Computed values

CdI2-type titanium ditelluride by DFT (LDA) => density of electronic states g(E) within roughly 0.2 eV on either side of the Fermi level 0.490 states/eV per atom, Fermi-surface average of v_F 4.477 10⁵ m/s
SrCaHf2O6 in Imm2, orthorhombic by DFT (LDA) => volume 13 Å³ per atom
face-centered cubic copper by DFT (PBEsol) => bulk modulus B_0 166 GPa [observed: bulk modulus 140 GPa (cold-drawn)]
CuIn2GeO6 in P-6m2, hexagonal, 16 GPa by DFT (PBE) (remark: doubtful) => lattice constant a 3.370 Å, avg. NN distance at the Cu site (3 neighbors) 1.939 Å
Sc2YN3 in C2/m by DFT (PBEsol) => theoretical density 4.982 g/cm³, average nearest-neighbor distance 2.258 Å, lattice constant a 16.93 Å, cell parameter along the b axis 3.260 Å, unit-cell edge length c 5.660 Å, conventional unit-cell parameter β 109.5 °
Nb3AsP2 in Cm, monoclinic, Cm atomic arrangement with 50% mixed pairs by DFT (LDA) (remark: doubtful: it includes the strain energy of another functional's geometry) => heat of formation -1.0 eV atom⁻¹
CdZn2Se3 in P3m1, trigonal by r2SCAN+D3(BJ) => single-crystal elastic constant C33 115.7 GPa, single-crystal elastic constant C44 19.55 GPa, ν_H 0.333, longitudinal wave speed c_L in a polycrystal 4.116 km/s, S-wave velocity of the polycrystalline material 2.060 km/s, θ_D^el 238.1 K
RbGaCuN2 in P-4m2, tetragonal by DFT (r2SCAN) => density of electronic states g(E) within roughly 0.2 eV on either side of the Fermi level 0.767 states/eV per atom
Ca2Ti2MnO8 in C2/m, monoclinic by r2SCANh => calculated band gap 3.7 eV
YHfCoNi in Pmc21, orthorhombic by SevenNet-0 (machine-learned potential) => G_Hill 20.61 GPa, modulus of elasticity (Hill average) 58.24 GPa
KBiO2 in R-3m, rhombohedral, 7.5 GPa by DFT (r2SCAN) => volume 16 Å³ per atom [observed: KBiO2 (C2/c) at ambient pressure: volume 18.92 Å³/atom (diffraction)]
CdGe4S5 in I4/mmm, tetragonal by vdW-DF-C09 => volume 20 Å³ per atom
L12 Fe3Ni, 3 GPa by AM05 (remark: doubtful) => volume 10 Å³ per atom
Cu2MnSnTe4 in I-42m, tetragonal by DFT (PBE) => heat of formation 0.0 eV atom⁻¹
GeZrTi2O8 in P-4m2, tetragonal, in the unit cell of HfZrTi2O8 by DFT (PBEsol) => average nearest-neighbor distance 1.948 Å, avg. NN distance at the Ge site (4 neighbors) 1.932 Å
Mg4SiGe in P4/mmm, tetragonal by LDA (VWN) (remark: doubtful: the gap is so narrow that the bands may be crossed or inverted) => calculated minimum direct band gap 0.147 eV
Sn4C3Ge in Amm2, orthorhombic by DFT (PBEsol) => heat of formation 0.8 eV atom⁻¹
In2Al5PAs6 in Cm, monoclinic, under +3.6% shear between [100] and [010] by HSE06@PBE => calculated band gap 1.8 eV
rock-salt scandium bismuthide by PET-OMat-S (machine-learned potential) => bulk modulus B_0 57 GPa
Ga2AlSb3 in P3m1, trigonal by DFT (PBEsol) => volume 29 Å³ per atom
PbHgSSe in P4/mmm, tetragonal by DFT (r2SCAN) => density of electronic states g(E) within roughly 0.2 eV on either side of the Fermi level 0.209 states/eV per atom, Fermi-surface average of v_F 7.373 10⁵ m/s
Fe3CdSn in R3m, rhombohedral, -0.75% (0001) biaxial strain by DFT (PBE) => net magnetic moment μ 1.3 μB/atom
Mg5S4Se in Cm, monoclinic by DFT (r2SCAN) => heat of formation -1.6 eV atom⁻¹
In2AlAs3 in P3m1, trigonal by DFT (PBE) => volume 28 Å³ per atom
Al3P2As in Imm2 by DFT (PBEsol) => static dielectric constant κ 11
ReSSe in R3m, rhombohedral by SCAN (remark: doubtful: it includes the strain energy of another functional's geometry) => heat of formation -0.2 eV atom⁻¹
Mo4S3Se4Te in Cm, monoclinic, -0.8% strain applied along the [010] axis by DFT (LDA) => calculated minimum direct band gap 1.117 eV
VSi2 (vanadium disilicide) in Fddd, orthorhombic by DFT (r2SCAN) => density of electronic states g(E) within roughly 0.2 eV on either side of the Fermi level 0.439 states/eV per atom
Ba4SrZr5O15 in Cmmm, orthorhombic by DFT (PBE) => electron effective mass m* 0.51 m0
W2TeO9 in Cmmm, orthorhombic, -3.6% strain applied along the [100] axis by HSE06@PBE => calculated band gap 2.3 eV
NbZrTi2O8 in I-4m2, tetragonal by AM05 (remark: doubtful: it includes the strain energy of another functional's geometry) => heat of formation -2.8 eV atom⁻¹
InSe (indium monoselenide), freestanding sheet by GLLB-SC => reciprocal of the direction-averaged inverse hole effective mass 0.703 m0